Simulation summary

formula	space group	experiment	functional	result
AlB2-type YB2	P6/mmm	a = 3.3 Å (AlB2 type)	revPBE	a 3.310 Å; cell length c 3.878 Å
hexagonal germanium dioxide	-	a = 4.972, c = 5.684 Å (trigonal, C8 type)	rVV10	a 4.984 Å; cell length c 5.750 Å
rock-salt ytterbium monoselenide	Fm-3m, #225	a = 5.934 Å	DFT-HSE06	a 5.962 Å
rock-salt potassium bromide	-	a = 6.59 Å (298 K)	HSE06+D3	a 6.484 Å
fluorite-type CoSi2	Fm-3m	a = 5.365 Å	vdW-DF2	a 5.473 Å
cubic Ag3 Ba4 Ge20	Pm-3n, #223	a = 10.84 Å (diffraction)	revPBE+D3	a 10.827 Å
tetragonal strontium carbide	I4/mmm, #139	a = 4.114, c = 6.766 Å (powder, diffraction)	rev-vdW-DF2	a 4.074 Å; cell length c 6.779 Å
rhombohedral KBOC	R3m, #160	a = 10.075, c = 8.864 Å (296 K, diffraction)	vdW-DF2	a 10.220 Å; cell length c 8.980 Å